crystal  symmetry  case  theory  result  observed
tetragonal Co2B  I4/mcm  -  HSE06  density of states N(E) averaged over approximately E_F ± 0.2 eV 0.223 states/eV per atom; degree of spin polarisation around E_F -17.73 %; highest spin magnetic moment among all atomic sites 1.666 Bohr magnetons  ordered moment 0.764 μB (for Co, saturation magnetization)
orthorhombic InZnSr3(001) surface  Cmcm  8.5 Å thick film  HSE06  density of states N(E) averaged over approximately E_F ± 0.2 eV 0.657 states/eV per atom  -